First-principles data

orthorhombic strontium diiodide (space group #61) by hybrid DFT (HSE06) -> lattice parameter along the a axis 8.002 angstrom, length of lattice vector b 15.60 angstrom, c 8.266 angstrom, crystallographic density D$_{x}$ 4.397 g/cm3, average distance from each atom to its closest neighbor 3.332 angstrom, minimum interatomic distance 3.303 angstrom [experiment: a = 7.9, b = 15.22, c = 8.22 Å (diffraction, on the paper's own axes), density 4.55 g/cm³]
monoclinic C$_{5}$Nb$_{2}$TaV$_{2}$(100) surface (space group #12), 13.3 Å thick by DFT (PBEsol) -> density of states within about 0.2 eV of the Fermi energy 0.403 states/eV per atom
tetragonal CoCu$_{4}$Ni$_{3}$ (space group #115), neutral cobalt-on-nickel antisite defect (next to 8 Cu and 4 Ni), supercell of 32 atoms by DFT (r2SCAN) -> density of states within about 0.4 eV of the Fermi energy 0.790 states/eV per atom, spin polarization P close to the Fermi level -57.11 %, net magnetic moment of the simulation cell (spin only) 14.65 Bohr magnetons, maximum site-projected spin moment 2.005 Bohr magnetons
tetragonal ScZn$_{3}$Zr$_{2}$(110) surface (space group #123), 9.3 Å thick by DFT (r2SCAN) -> density of states within about 0.2 eV of the Fermi energy 0.881 states/eV per atom
cubic NNi$_{8}$(111) surface (space group #225), 12.3 Å thick by HISS -> theoretical band-gap energy 0.00 eV
LiBaAlF6 (space group P312), (11-20) surface, 10.3 Å film by DFT-LDA -> VBM depth below vacuum 8.19 eV
VRh3 (space group P63/mmc) by DFT (PBEsol) -> average volume per atom 13.2 Å^3/atom [experiment: VRh3 (Pm-3m): volume 13.66 Å³/atom (diffraction)]
triclinic As$_{7}$Ga$_{3}$In$_{4}$ (space group #1), neutral arsenic-on-gallium antisite defect (site 2 of 3), supercell of 28 atoms by DFT (r2SCAN) -> avg. 1NN radial relaxation around the defect (+ outward, − inward) 0.122 angstrom, largest displacement of a host atom 0.171 angstrom
tetragonal Mg$_{2}$Pd(101) surface (space group #140), 4.2 Å thick by DFT (PBEsol) (remark: doubtful) -> density of states within about 0.2 eV of the Fermi energy 0.450 states/eV per atom
tetragonal Al$_{2}$NP (space group #123) by hybrid DFT (HSE06) -> theoretical band-gap energy 0.00 eV
tetragonal Au$_{4}$Si(110) surface (space group #121), 15.9 Å thick by MS0 -> electron work function 4.58 eV
cubic H$_{6}$KRuY (space group #216) by DD-r2SCANH -> theoretical maximum bandgap in the neighbourhood of the Fermi energy 4.348 eV, theoretical ε(lowest unoccupied) − ε(highest occupied) 4.348 eV